Benchmark for Pr2O2S (P-3m1)

Density: calculated: r2SCAN+rVV10 6.03 g/cm³; r2SCAN meta-GGA 5.97 g/cm³; GGA-PBEsol 6.582 g/cm³ | measured: 6.16 g/cm³ (hexagonal); 6.21 g/cm³ (293 K)
Lattice constant c: calculated: GGA-PBEsol 6.68 Å | measured: 6.786 Å (powder, XRD pattern fitting); 6.825 Å (hexagonal); 6.827 Å (powder XRD)
Formation energy: calculated: MACE-MPA-0 (machine-learned potential) -3.152 eV/atom; r2SCAN+rVV10 -3.398 eV/atom; r2SCAN+D4 -3.567 eV/atom; GGA-PBEsol -3.142 eV/atom; r2SCAN meta-GGA -3.328 eV/atom | measured: -1743 kJ/mol, or -3.612 eV/atom (formation enthalpy, powder, average of compiled experimental values)
Lattice constant a: calculated: GGA-PBEsol 3.884 Å | measured: 3.968 Å (powder, XRD pattern fitting); 3.974 Å (hexagonal)